Simulation summary

At the PBE0 level, the (100) surface of Ag2CeYSe4 (space group C2/m) (18.5 Å film) shows a highest spin moment of any atom of 0.992 Bohr magnetons.

According to DFT (r2SCAN), P substituting for S (5-fold site) in Ba2CuHgS4 (space group P4/mmm) (1 in 16) has a substitution energy E_sub of 2.35 eV.

At the PBE+D3(BJ) level, In_Sn in Pt1 Sn1 Te4 (space group No. 10) (on 1 of 4 sublattice sites) shows a cell length a of 5.347 Å, a unit-cell parameter b of 4.142 Å, a lattice constant c of 7.283 Å, a mean distance between the dopant and its 6 nearest neighbours of 2.966 Å and a volumetric strain based on volume per atom of -0.299 %.

At the PBE+D3(BJ) level, V_Mg (q = 0) (site 2 of 4) in Cd1 Mg4 O6 Zn1 (space group No. 6) (24-atom supercell) shows a total spin moment m_s of the cell of 2 Bohr magnetons and a highest spin moment of any atom of 0.310 Bohr magnetons.

According to DFT (PBEsol), the (111) surface of L12 ScIr3 (space group No. 221) (9.0 Å thick film) has an average DOS within approximately ±0.2 eV of the Fermi level of 1.000 states/eV per atom.

Experiment gives bulk BaSe (Fm-3m) a band gap of 3.58 eV. According to PBEsol+D3, the (110) surface of NaCl-type BaSe (9.3 Å thick film) has a computed bandgap of 1.99 eV.

According to DFT (PBE), V_Si (q = 0) (next to 3 Ge, 2 Si and 5 W) in Ge1 Si3 W2 (space group No. 38) (36-atom supercell) has an average displacement of first-nearest-neighbor atoms away from the defect site of -0.035 Å and a maximum host-atom displacement Δr_max of 0.198 Å.

According to DFT (r2SCAN), Ge1 Na4 O3 (space group No. 9) has a computed bandgap of 2.24 eV.

At the PET-MAD-S 1.6 (machine-learned potential) level, the (101) surface of Cd1 In2 Se4 (space group No. 121) (15.9 Å thick film) shows a surface energy per unit area of 0.48 J/m2.

At the DFT (PBE) level, the (100) surface of Ge1 Pb1 S1 Se1 (space group No. 31) (10.2 Å thick film) shows an IP of 4.58 eV.

In experiments on AlAs (F-43m), the ionisation energy is 6 eV. At the RPBE level, the (110) surface of zinc-blende AlAs (space group F-43m) (10.0 Å film) shows an IP of 5.26 eV.

According to DFT (PBE), C_N (next to 3 Ge and 1 Zn) in Ge1 N2 Zn1 (space group No. 160) (on 1 of 14 sublattice sites) has a substitution energy E_sub of 1.10 eV.

At the PBE+D3(BJ) level, an atomically thin sheet of Bi1 C2 V1 (space group No. 156) (layer count 2) shows a mean distance to the closest neighbouring atom of 2.101 Å, a distance between the outermost atomic planes of 20.46 Å and a mean interlayer distance of 11.84 Å.

At the DFT (PBE) level, the (110) surface of Co2Pd (space group I4/mmm) (3.7 Å film) shows a vacuum work function of 4.73 eV.

At the DFT (r2SCAN) level, the (110) surface of SnSiO4 (space group I41/amd) (11.6 Å film) (remark: doubtful: it includes the strain energy of another functional's geometry) shows a surface energy per unit area of 1.36 J/m2.

At the HSE06@PBE level, the (100) surface of GaAl2As3 (space group Imm2) (8.1 Å film) shows a computed bandgap of 1.82 eV.